Computed values

Cs2InBiI6 in R-3, no. 148 by MS2 => calculated minimum direct band gap 0.903 eV
Ba2LaSbO6 in Fm-3m, no. 225 by DFT-r2SCAN (remark: doubtful) => direction-averaged hole mass mh (harmonic mean) 1.714 m0
Fe3Ni2 in P4/mmm, no. 123 by MGGAC => magnetic moment 1.98 μB per atom [measured: Fe0.6Ni0.4 (alloy, Fm-3m): saturation moment per atom 1.8 μB (experimental value quoted from Swartzendruber et al.)]
CrPt5 in P4/mmm, no. 123, +1% (001) biaxial strain, out-of-plane dimension fixed by DFT-r2SCAN (remark: doubtful: the run may have ended in a false, metastable or unconverged electronic or spin state) => magnetic moment 0.00 μB per atom
MgSnF6 in P-31c, no. 163 by SevenNet-0 (machine-learned potential) (remark: without LO-TO splitting) => highest optical phonon frequency at Γ 605 cm⁻¹
Ti2Nb3Ru5 in P4/mmm, no. 123 by PET-OMat-S (machine-learned potential) => C44 75.61 GPa, ν (Hill average) 0.349, longitudinal sound speed in the polycrystalline material 5.789 km/s, transverse elastic wave velocity in the polycrystal 2.789 km/s, θD from the mean sound velocity 374.6 K
La6InGa2 in P-62m, no. 189 by DFT-PBEsol => compression modulus 47 GPa
Cu8Sn3 in C2/m, no. 12 by DFT-PBEsol => lowest q = 0 optical phonon frequency ν_opt (minus sign if imaginary) 59.22 cm⁻¹